DFT results

Compound	Symmetry	System	Method	Remark	Result	expt.
ordered W₀.₅Mo₀.₅Al₅	No. 149	-1.5% uniaxial strain along [11-20]	PBE	-	density of states within about 0.4 eV of the Fermi level 0.186 states/eV per atom; energy relative to the unstrained cell 2.546 meV/atom; uniaxial stress, positive in tension -3.483 GPa	-
SnZnS₂	No. 140	on the lattice of SnZnSe2	PBE	-	density of states within about 0.4 eV of the Fermi level 0.517 states/eV per atom	-
NbWV₂O₈	No. 10	-0.75% uniaxial strain along [100]	PBE	-	density of states within about 0.4 eV of the Fermi level 0.498 states/eV per atom; spin polarisation near the Fermi level 69.49 %; largest spin moment on one atom 1.632 μB; energy relative to the unstrained cell 0.318 meV/atom; uniaxial stress, positive in tension -1.103 GPa	-
SnMoS₄	No. 74	at 0.5 GPa	PBEsol	-	density of states within about 0.4 eV of the Fermi level 0.487 states/eV per atom	-
ZrCo₆Si₆	No. 191	-	PBEsol	-	density of states within about 0.4 eV of the Fermi level 0.650 states/eV per atom	-
ZrTiVN₃	No. 164	P-3m1 order with 33% unlike pairs	rSCAN	-	density of states within about 0.4 eV of the Fermi level 0.544 states/eV per atom	-
HfCo₆Ge₄Si₂	No. 187	-1% biaxial strain in the (11-20) plane	PBEsol	-	density of states within about 0.4 eV of the Fermi level 0.651 states/eV per atom; energy relative to the unstrained cell 3.694 meV/atom; mean in-plane stress, positive in tension -4.781 GPa	-
NbMo2ReS8	P-6m2	-	PBE+D3(BJ)	-	density of states within about 0.4 eV of the Fermi level 0.395 states/eV per atom; spin polarisation near the Fermi level 8.98 %	-
Ti7TaSiC3	Cm	-	r2SCAN	-	density of states within about 0.4 eV of the Fermi level 0.633 states/eV per atom	-
W₂MoS₆O₃	No. 65	-	PBE	-	density of states within about 0.4 eV of the Fermi level 0.308 states/eV per atom	-
ScMn6Sn6	P6/mmm	-	PBEsol	-	density of states within about 0.4 eV of the Fermi level 0.583 states/eV per atom; spin polarisation near the Fermi level -13.24 %; largest spin moment on one atom 2.259 μB	ordered moment = 2.15 μB (for Mn, roughly, at 2 K, by neutron diffraction)
NbV₃O₈	No. 12	-	PBE	doubtful: the average over energy may be far from the value at the Fermi level itself, and can even change the other way	density of states within about 0.4 eV of the Fermi level 0.508 states/eV per atom; spin polarisation near the Fermi level 89.63 %	-
MoV3O8	Cm	at 3 GPa	vdW-DF-C09	-	density of states within about 0.4 eV of the Fermi level 0.412 states/eV per atom	-
LiMnNbO4	Imma	-	optB88-vdW	not the ground state	density of states within about 0.4 eV of the Fermi level 0.352 states/eV per atom; spin polarisation near the Fermi level -4.81 %; largest spin moment on one atom 3.454 μB	-
Co4B3	C2/c	at 10 GPa	rev-vdW-DF2	doubtful: the average over energy may be far from the value at the Fermi level itself, and can even change the other way	density of states within about 0.4 eV of the Fermi level 0.908 states/eV per atom	-
Fe₃TlTe₃	No. 176	+2.4% uniaxial strain along [0001]	PBEsol	-	density of states within about 0.4 eV of the Fermi level 0.648 states/eV per atom; spin polarisation near the Fermi level 31.29 %; largest spin moment on one atom 2.211 μB	-
ordered W₀.₇₅Mo₀.₂₅Ge₀.₂₅Si₁.₇₅	No. 25	+2.25% shear strain between [001] and [010]	optB88-vdW	-	density of states within about 0.4 eV of the Fermi level 0.162 states/eV per atom; energy relative to the unstrained cell 3.886 meV/atom; shear stress 3.901 GPa	-
YZn2	P63/mmc	-	PBEsol	-	density of states within about 0.4 eV of the Fermi level 0.695 states/eV per atom	-
Ti₂VMoSi₈	No. 21	+2.25% shear strain between [100] and [001]	r2SCAN	-	density of states within about 0.4 eV of the Fermi level 0.347 states/eV per atom	-
Pt4GeSi3	Cmc21	+1% biaxial strain in the (001) plane, other dimensions held	TPSS	-	density of states within about 0.4 eV of the Fermi level 0.269 states/eV per atom	-
HfTi2W3N6	P3m1	-	vdW-DF	-	density of states within about 0.4 eV of the Fermi level 0.381 states/eV per atom	-
TaW₃S₈	No. 25	-	GFN1-xTB (tight binding)	-	density of states within about 0.4 eV of the Fermi level 0.348 states/eV per atom; shear modulus (Hill average) 33.03 GPa; Young's modulus (Hill average) 84.43 GPa; Poisson's ratio (Hill average) 0.278	-
Ni₁₀Zn₃Si₃	No. 38	+1.5% biaxial strain in the (010) plane, other dimensions held	LDA	-	density of states within about 0.4 eV of the Fermi level 0.538 states/eV per atom	-
InLiO	No. 12	-	rev-vdW-DF2	-	density of states within about 0.4 eV of the Fermi level 0.137 states/eV per atom	-
WCr₃O₈	No. 6	-	optB88-vdW	-	density of states within about 0.4 eV of the Fermi level 0.333 states/eV per atom; spin polarisation near the Fermi level 76.03 %; largest spin moment on one atom 2.564 μB	-
MnFePt₂	No. 123	-	PBEsol	-	density of states within about 0.4 eV of the Fermi level 0.793 states/eV per atom; largest spin moment on one atom 3.343 μB	-
Hf₄AlN₃	No. 194	-	optB88-vdW	-	density of states within about 0.4 eV of the Fermi level 0.226 states/eV per atom	-
MnNi₃Al₂	No. 139	I4/mmm order with 67% unlike pairs	LDA	-	density of states within about 0.4 eV of the Fermi level 0.621 states/eV per atom; spin polarisation near the Fermi level -22.51 %; largest spin moment on one atom 3.035 μB	-
WMoIr₃Al₇	No. 149	-	RPBE	-	density of states within about 0.4 eV of the Fermi level 0.628 states/eV per atom	-
NbW₂MoS₈	No. 156	-1.5% biaxial strain in the (0001) plane	LDA	-	density of states within about 0.4 eV of the Fermi level 0.199 states/eV per atom	-
klockmannite cupric selenide	-	+1.6% uniaxial strain along [0001]	MS2	-	density of states within about 0.4 eV of the Fermi level 0.329 states/eV per atom	-
HfNbCN	C2	-	r2SCAN	-	density of states within about 0.4 eV of the Fermi level 0.309 states/eV per atom; energy relative to the R3m order -2.683 meV/atom	-